With r²SCAN, we obtain for Cu2PdPtO4 in Pnnm, No. 58 a computed minimum direct band gap of 1.04 eV.
Calculations on CuGaSi2O6 in C2/c, No. 15 with HSE yield a computed minimum direct band gap of 2.93 eV and a bandgap calculated with spin–orbit coupling (SOC) of 2.88 eV.
With HSE, we obtain for Hg2CdSe3 in Cc, No. 9 a computed minimum direct band gap of 0.37 eV and a bandgap calculated with spin–orbit coupling (SOC) of 0.25 eV.
Calculations on ordered Mg0.75Zn0.25S in P-43m, No. 215 with HSE yield a computed minimum direct band gap of 4.10 eV.
With HSE, we obtain for AcCuTe2 in R-3m, No. 166 a computed minimum direct band gap of 3.03 eV and a bandgap calculated with spin–orbit coupling (SOC) of 2.25 eV.
With HSE, we obtain for NaLiCaBr4 in Pnma, No. 62 a computed minimum direct band gap of 5.81 eV.
With HSE, we obtain for Ho3Sc2Ga3O12 in Ia-3d (remark: 4f levels left out) a computed minimum direct band gap of 5.52 eV and a bandgap calculated with spin–orbit coupling (SOC) of 5.49 eV.
Calculations on Cs3ReO5 in P3121, No. 152 with HSE yield a computed minimum direct band gap of 4.31 eV, a bandgap calculated with spin–orbit coupling (SOC) of 4.25 eV, a ρ of 5.41 g cm⁻³ and a formation energy with respect to competing phases of -113 meV atom⁻¹.
Calculations on Na3VSe4 in I-42m, No. 121 with r2SCAN+rVV10 yield a computed minimum direct band gap of 1.71 eV.
Calculations on Ba2ZnH6 in P-3m1, No. 164 with HSE yield a computed minimum direct band gap of 2.67 eV and a bandgap calculated with spin–orbit coupling (SOC) of 2.50 eV.
Calculations on lithium tetrafluoroaluminate in P21/c, No. 14 with r²SCAN yield a computed minimum direct band gap of 8.80 eV.
Calculations on ordered In0.25Al0.75Sb in Pmc21, No. 26 with HSE yield a computed minimum direct band gap of 1.32 eV.
Calculations on Li2ZnSnS4 in Pc, No. 7 with HSE yield a computed minimum direct band gap of 3.37 eV and a bandgap calculated with spin–orbit coupling (SOC) of 3.35 eV. In experiments on Li2ZnSnS4 (Pc), the band gap is 2.87 eV (powder, diffuse reflectance).
Calculations on ZnAu2O4 in I41/amd, No. 141 with HSE06+D3 yield a computed minimum direct band gap of 3.29 eV, a bandgap calculated with spin–orbit coupling (SOC) of 2.62 eV, a ρ of 9.01 g cm⁻³ and a formation energy with respect to competing phases of 145 meV atom⁻¹.
With HSE, we obtain for BaCuScS3 in Cmcm a computed minimum direct band gap of 1.99 eV and a bandgap calculated with spin–orbit coupling (SOC) of 1.76 eV. Experiment gives it a band gap of 2.06 eV (powder, diffuse reflection spectroscopy).
Calculations on V2W3O14 in R-3m, No. 166 with HSE yield a computed minimum direct band gap of 3.53 eV and a bandgap calculated with spin–orbit coupling (SOC) of 3.28 eV.
With HSE, we obtain for NaSr5GeSe5 in Cm, No. 8 a computed minimum direct band gap of 1.94 eV and a bandgap calculated with spin–orbit coupling (SOC) of 1.91 eV.
With HSE, we obtain for KTaMoO6 in Cc, No. 9 a computed minimum direct band gap of 4.25 eV, a bandgap calculated with spin–orbit coupling (SOC) of 4.11 eV, a ρ of 4.69 g cm⁻³ and a formation energy with respect to competing phases of 3 meV atom⁻¹.
With HSE, we obtain for S6O17 in P1 a computed minimum direct band gap of 4.51 eV.
Calculations on Ba2CeYTi2N6 in Cc, No. 9 with HSE yield a computed minimum direct band gap of 2.07 eV and a bandgap calculated with spin–orbit coupling (SOC) of 2.05 eV.
With HSE, we obtain for RbCdAs in P63/mmc, No. 194 a computed minimum direct band gap of 0.49 eV and a bandgap calculated with spin–orbit coupling (SOC) of 0.38 eV.
Calculations on K2CdThS4 in P2/m with HSE yield a computed minimum direct band gap of 3.11 eV and a bandgap calculated with spin–orbit coupling (SOC) of 2.92 eV.
With HSE, we obtain for Sb10F29 in Cm, No. 8 a computed minimum direct band gap of 3.28 eV and a bandgap calculated with spin–orbit coupling (SOC) of 3.22 eV.
Calculations on MnGeF8 in C2/m, No. 12 with HSE yield a computed minimum direct band gap of 3.80 eV and a bandgap calculated with spin–orbit coupling (SOC) of 3.80 eV.
Calculations on CuGaGeS4 in I-4, No. 82 with HSE yield a computed minimum direct band gap of 2.16 eV, a bandgap calculated with spin–orbit coupling (SOC) of 2.15 eV, a ρ of 3.89 g cm⁻³ and a formation energy with respect to competing phases of 33 meV atom⁻¹. As measured, CuGaGeS4 (tetragonal) has a density of 3.83 g/cm³ (directly measured density).
With HSE, we obtain for Si11C13 in P63cm, No. 185 a computed minimum direct band gap of 3.73 eV.
With GGA-PBEsol, we obtain for Lu3Au3Sb4 in I-43d, No. 220 a computed minimum direct band gap of 0.82 eV.
With HSE, we obtain for ZrZnAsN in Pmmn, No. 59 a computed minimum direct band gap of 0.72 eV and a bandgap calculated with spin–orbit coupling (SOC) of 0.71 eV.
Calculations on Be2Co4Al2O11 in C2/c with GGA-PBEsol yield a computed minimum direct band gap of 1.14 eV.
With HSE, we obtain for LiHoTe2 in Fd-3m, No. 227 (remark: 4f levels left out) a computed minimum direct band gap of 1.52 eV and a bandgap calculated with spin–orbit coupling (SOC) of 1.21 eV.
With HSE, we obtain for beta-aluminum titanate a computed minimum direct band gap of 5.01 eV.
Calculations on chalcopyrite Ga0.5Al0.5As in I-42d, No. 122 with HSE yield a computed minimum direct band gap of 2.08 eV, a ρ of 4.46 g cm⁻³ and a formation energy with respect to competing phases of 4 meV atom⁻¹.